Computed values

Hf3Zn2 in P4/mmm, (110) surface, 9.1 Å film
functional: PBEsol
work function: 4.30 eV

wolframite-type MgWO4 in P2/c
functional: HSEsol
calculated widest gap near the Fermi level: 4.905 eV
calculated gap between filled and empty levels: 4.905 eV
experimental value: band gap = 4.06 eV (wolframite, direct, optical absorption)

chalcopyrite AgAlTe$_{2}$
functional: rSCAN
remark: doubtful: it includes the strain energy of another functional's geometry
formation energy: -0.44 eV per atom

VSe$_{2}$H in R3m, two-dimensional (2D) nanosheet, 5-layer
functional: rVV10
calculated smallest direct gap: 1.521 eV

triclinic BiNbO$_{4}$, Ce at the Nb position (site 2 of 2), on 1 of 4 sublattice sites
functional: HSE06
remark: doubtful: the cell isn't fully relaxed
substitution energy: 0.60 eV

Ti$_{2}$W$_{2}$C$_{3}$ in R3m, neutral C vacancy (next to 6 Ti), 28-atom supercell, referenced to the pure elements
functional: r²SCAN
formation energy: 1.83 eV

Hf2Pt2InSb in I-42d
functional: HSEsol
calculated band gap: 1.18 eV

Mn$_{2}$B in I4/mcm, C at the B position, on 1 of 8 sublattice sites
functional: LDA
remark: doubtful: it includes the strain energy of another functional's geometry
substitution energy: 1.54 eV

NaIBr$_{2}$ in P6$_{3}$/mmc
functional: r²SCAN
calculated band gap: 1.43 eV

Sn3Si8C3 in Cm, Bi substituting for Sn (site 2 of 3), 1 in 9
functional: HSE06
density of states within about 0.4 eV of the Fermi level: 0.138 states/eV per atom

VNiGe in Pnma, (010) facet, 7.2-Å-thick slab
functional: HSEsol
remark: doubtful
work function: 4.66 eV

Rb$_{2}$WF$_{4}$Cl$_{2}$ in C2/m, (010) facet, 6.2-Å-thick slab
functional: r2SCAN+SOC
electron affinity: 2.44 eV

CaLa$_{3}$Rh$_{4}$Sn$_{8}$ in Cm
functional: PBEsol
volume: 22.7 Å³ per atom

PtCdAg$_{3}$ in Cm
functional: WC
remark: doubtful: it includes the strain energy of another functional's geometry
energy of mixing from PtAg4 and PtCd4 in the I4/m structure: -51.86 meV/atom

CaAuAs in P-6m2, (11-20) facet, 6.5-Å-thick slab
functional: MACE-MPA-0 (machine-learned potential)
surface energy: 0.77 J/m²

BeCdSe$_{2}$ in I-42d, (110) facet, 6.0-Å-thick slab
functional: LDA
remark: doubtful: it includes the strain energy of another functional's geometry
surface energy: 0.68 J/m²

Fr$_{5}$Br$_{4}$I in Immm, (100) facet, 5.2-Å-thick slab
functional: r²SCAN
ionization energy: 5.37 eV

Sr$_{7}$Ca$_{3}$ in P-1, Ba at the Sr position (site 2 of 4), on 1 of 21 sublattice sites
functional: GAM
density of states within about 0.4 eV of the Fermi level: 1.248 states/eV per atom

CuInSe$_{2}$ in C2
functional: HSE06+D3(BJ)
volume: 21.9 Å³ per atom
experimental value: CuInSe2 (I-42d): volume = 24.30 Å³/atom (293 K, diffraction)

Pd2AuSe3 in P-3m1, Cu substituting for Au, 1 in 6
functional: rev-vdW-DF2
remark: doubtful: it includes the strain energy of another functional's geometry
substitution energy: 0.24 eV

Ti$_{10}$NiSnSb$_{4}$ in C2, neutral Ti vacancy (6-fold site), 32 atoms per supercell
functional: PBEsol
density of states within about 0.4 eV of the Fermi level: 1.145 states/eV per atom

ScPd$_{7}$Ge$_{2}$ in I4/mmm, (100) facet, 4.0-Å-thick slab
functional: r²SCAN
mean distance to the nearest neighbour: 2.505 Å
distance between the film's outermost nuclei: 2.187 Å
shortest distance between two atoms: 2.463 Å

VRuNiGa in I-4m2, (100) facet, 7.6-Å-thick slab
functional: r2SCAN+rVV10
calculated band gap: 0.00 eV

SnGe$_{7}$Se$_{8}$ in Pm, neutral Se vacancy (site 5 of 8), 32 atoms per supercell
functional: LDA
calculated widest gap near the Fermi level: 0.246 eV
calculated gap between filled and empty levels: 0.246 eV